DFT results

Calculations on Co4 Mg1 S8 Zn1 [F-43m] ((111)-plane biaxial strain: -3%, cell clamped out of plane) with Hartree-Fock yield a calculated VBM–CBM gap of 8.96 eV.

Calculations on Hg3 Pb2 Rb2 S8 [P-1] with DSH yield a calculated VBM–CBM gap of 2.28 eV.

With MS-PBEl, we obtain for Au1 Pd2 Sr4 [R-3m] (R-3m ordered phase, 100% dissimilar pairs) a calculated VBM–CBM gap of 0.00 eV.

Calculations on Hf1 Ir6 Sn1 [P4/mmm] with DFT-LDA yield a calculated VBM–CBM gap of 0.00 eV.

Calculations on Br3 O1 V1 [Aem2] with rev-vdW-DF2 yield a calculated VBM–CBM gap of 1.91 eV.

Calculations on Nb1 S3 Se3 Sn2 [R3] with DFT-LDA yield a calculated VBM–CBM gap of 0.00 eV.

With sX-LDA, we obtain for Al2 O7 Sn2 [C2/c] a calculated VBM–CBM gap of 3.68 eV.

Calculations on PbSnS2 [Amm2] (+1% biaxial strain in the (001) plane) with evGW@r2SCAN yield a calculated VBM–CBM gap of 1.04 eV. Experiment gives unstrained PbSnS2 (Pnma) an optical gap of 1.05 eV.

With HSE06 hybrid DFT, we obtain for SnSi5N8 [F-43m] a calculated VBM–CBM gap of 4.73 eV.

With HSE06 hybrid DFT, we obtain for Co1 P2 U1 [P4/nmm] a calculated VBM–CBM gap of 0.00 eV.

With HSE06 hybrid DFT, we obtain for La3 Pb4 Pd4 [Immm] a calculated VBM–CBM gap of 0.00 eV.

Calculations on Br1 Rh1 Te1 [R3m] with DFT-LDA yield a calculated VBM–CBM gap of 0.62 eV.

Calculations on Co2 Ni3 Pt2 [C2/m] (+0.8% [010] uniaxial strain) with HSE06 hybrid DFT (remark: doubtful: it relaxed to a cell whose proportions differ from the given one's by over 8%) yield a calculated VBM–CBM gap of 0.00 eV.

Calculations on La1 O1 Si1 [C2/m] with HSE06 hybrid DFT yield a calculated VBM–CBM gap of 0.97 eV.

Calculations on cubic BaSi2 ((001)-plane biaxial strain: +2.4%, cell clamped out of plane) with HSE06 hybrid DFT yield a calculated VBM–CBM gap of 0.36 eV. Experimentally, unstrained BaSi2 (orthorhombic, BaSi2 type, Pnma) has a band gap of 1.3 eV (300 K, indirect; one of two listed values).

With HSE12s, we obtain for Mn1 P1 Ru1 [P-62m] (remark: not the ground state) a calculated VBM–CBM gap of 0.00 eV.

With SCAN0, we obtain for Ag1 Ba1 Sc1 Se3 [P21/m] (ε_biax = +0.8% in the (001) plane) a calculated VBM–CBM gap of 2.44 eV.

With HSE06 hybrid DFT, we obtain for Cu1 Hf1 Pd1 [I4mm] (ε_biax = -0.5% in the (110) plane) a calculated VBM–CBM gap of 0.00 eV.

Calculations on YRh3B2 [P6/mmm] with HSE06 hybrid DFT yield a calculated VBM–CBM gap of 0.00 eV.

Calculations on C1 Co1 Sc1 Si1 [Pmc21] with HSE06 hybrid DFT yield a calculated VBM–CBM gap of 0.00 eV.

Calculations on N2 O1 Ta1 Y1 [P4mm] with TPSSh (remark: doubtful: the step to a band edge, which was taken from another method's bands, may not hold here) yield a calculated VBM–CBM gap of 1.97 eV. Experiment gives N2 O1 Ta1 Y1 (alloy, Pnma) a band gap of 2.1 eV (diffuse reflectance).

With r2SCAN+D4, we obtain for C50H60N4S2 [P-1] (at 4 gigapascals) a calculated VBM–CBM gap of 0.76 eV.

With WC, we obtain for Ag2 Ge1 Hg1 Se4 [Pmn21] (ε_biax = +2% in the (001) plane) a calculated VBM–CBM gap of 0.00 eV.

Calculations on As2 Hf1 Ti2 Zr1 [I4mm] with vdW-DF-cx yield a calculated VBM–CBM gap of 0.00 eV.

With DFT (PBEsol), we obtain for Ir7Al [Fm-3m] a calculated VBM–CBM gap of 0.00 eV.

Calculations on Ag2 Rb1 Se2 Tl1 [P-3m1] (P-3m1 ordered phase, 62% dissimilar pairs) with mBEEF yield a calculated VBM–CBM gap of 0.63 eV.

With HSE06 hybrid DFT, we obtain for C1 Ti1 [P63/mmc] (at 6 gigapascals) a calculated VBM–CBM gap of 0.00 eV.

With rMS-RPBEl, we obtain for Co1 Hf1 Si1 [Pnma] ((010)-plane biaxial strain: +2%, cell clamped out of plane) a calculated VBM–CBM gap of 0.00 eV.

With HSE06+D3(BJ), we obtain for C4 N5 S3 [P-1] (at 2 gigapascals) a calculated VBM–CBM gap of 0.00 eV.

With HSE06 hybrid DFT, we obtain for N3 Sc2 [P-3m1] a calculated VBM–CBM gap of 0.00 eV.

Calculations on Mg5HgS4Se2 [P3m1] (-4.5% biaxial strain in the (11-20) plane, other dimensions held) with DFT-LDA yield a calculated VBM–CBM gap of 1.27 eV.

With DFT (PBEsol), we obtain for C6 Nb2 Si3 W1 [P3m1] (+2% [1-100] uniaxial strain) a calculated VBM–CBM gap of 0.00 eV.